Computed values

Formula, Space group, Case, Functional, Remark, Result, measured
Hf2NbSb, P4/mmm, -, SCAN+rVV10, -, cell volume per atom 20.1 Å3/atom, -
SrAlO3, Pm-3m, -, HSE06, -, cell volume per atom 10.9 Å3/atom, -
WTi2SiC4, P3m1, -, PBEsol, -, bulk modulus B_0 200 GPa, -
BaMg2Zn, R3m, -, MS-PBEl, -, density of states within about 0.2 eV of the Fermi energy 0.810 states/eV per atom; mean Fermi velocity ⟨v_F⟩ 3.963 10⁵ m/s, -
CsNaMg2AsP, Imm2, -, PBEsol+D3(BJ), -, cell volume per atom 25.6 Å3/atom, -
hexagonal tripotassium bismuthide, P63/mmc, -, PBEsol, -, bulk modulus B_0 12 GPa, -
ZnCdHg2S4, I-4, -, HSE06, -, cell volume per atom 24.2 Å3/atom, -
TaIrSi, F-43m, "ε_[111] = -4.5%, uniaxial", r2SCAN, -, lowest zone-center optical phonon frequency (negative if imaginary) 201.4 cm^-1, -
YSc2GaN, P4/mmm, -, r2SCAN+rVV10, -, heat of formation -1.27 eV per atom, -
Sr2SnSi2, P2/m, -, r2SCAN, -, length of lattice vector a 3.908 Å; b lattice parameter 4.687 Å; c lattice constant 7.644 Å; mass per unit volume 4.294 g/cm³; average nearest-neighbor distance 2.855 Å; average distance d_avg from Si to the 2 nearest atoms 2.383 Å, -
AlGa4N3O3, Pmm2, -, r2SCAN, -, cell volume per atom 12.1 Å3/atom, -
Sc5Ru, C2/m, -, PET-MAD-S 1.6 (machine-learned potential), -, lowest zone-center optical phonon frequency (negative if imaginary) 99.58 cm^-1, -
La2AsSe, P4/mmm, -, PET-OMat-S (machine-learned potential), without LO-TO splitting, ω_max(Γ) 170 cm^-1, -
TiNiGe, Pnma, -, vdW-DF2, -, lowest zone-center optical phonon frequency (negative if imaginary) 85.91 cm^-1, -
ordered Al0.5Ga0.5N, R3m, -, HSE06, -, calculated band gap E_g 3.88 eV, -
CH2P4, P1, -, LDA, doubtful: it includes the strain energy of another functional's geometry, heat of formation 0.29 eV per atom, -
Pb5Se4Te, R-3m, -, HISS, doubtful, harmonic mean of the directional hole effective masses 0.129 m₀, -
Hg3As2BrCl, P1, -, rVV10, -, cell volume per atom 30.3 Å3/atom, -
MgCd3SeTe2S, Pm, -, PET-OMat-S (machine-learned potential), -, lowest zone-center optical phonon frequency (negative if imaginary) 26.87 cm^-1, -
ScCdNi4, F-43m, using the ScMnNi4 cell parameters, r2SCAN, without LO-TO splitting, ω_max(Γ) 372 cm^-1, -
ZrMo2N3, P-6m2, -, BLYP, -, density of states within about 0.4 eV of the Fermi energy 0.574 states/eV per atom, -
zincblende boron monophosphide, F-43m, "ε_[001] = -2.4%, uniaxial", HSE06, without LO-TO splitting, ω_max(Γ) 855 cm^-1, "unstrained BP (zinc blende, F-43m): highest zone-centre phonon 794 cm⁻¹ (300 K, Raman scattering)"
K2TlVSe4, I-42m, "+2% uniaxial deformation along [001], cell otherwise fixed", PBEsol, -, lowest zone-center optical phonon frequency (negative if imaginary) 43.07 cm^-1, -
BaCrNiAs2, I-4m2, at p = 16 GPa, PBEsol+SOC, -, density of states within about 0.2 eV of the Fermi energy 0.517 states/eV per atom; largest atomic spin magnetic moment 1.897 Bohr magnetons; largest absolute orbital contribution to an atom's magnetic moment 0.015 Bohr magnetons, -
ordered In1.5Al0.5O3, P-6m2, "ε_[11-20] = +0.8%, uniaxial", HSE06, -, calculated band gap E_g 2.77 eV, -
SrCa2O3, Immm, -, rigid-ion Morse (force field), without LO-TO splitting, ω_max(Γ) 604 cm^-1, -
Mn2RuSi, Pmmm, -, PET-OMat-S (machine-learned potential), -, heat of formation -0.33 eV per atom, -
ordered Cs0.25Rb0.75Br2, Cm, -, PBEsol, -, lowest zone-center optical phonon frequency (negative if imaginary) 17.54 cm^-1; mean high-frequency relative permittivity 3.971; long-wavelength refractive index n_∞ averaged over polarisation directions 1.993, -
YGa3, Pm-3m, on the lattice of YAl3, SCAN, -, density of states within about 0.2 eV of the Fermi energy 0.393 states/eV per atom; mean Fermi velocity ⟨v_F⟩ 7.951 10⁵ m/s, -
BaSrTe2O6, R-3, -, AM05, -, calculated band gap E_g 3.66 eV, -
Ba2PtSe, P4/mmm, -, PET-MAD-S 1.6+D3(BJ) (machine-learned potential), -, cell volume per atom 33.9 Å3/atom, -
zincblende magnesium selenide, -, -1.5% (001) biaxial strain, MN12-L, -, "calculated direct gap E_g,dir 3.355 eV", "unstrained MgSe (zinc blende, F-43m): band gap 4.05 eV (300 K)"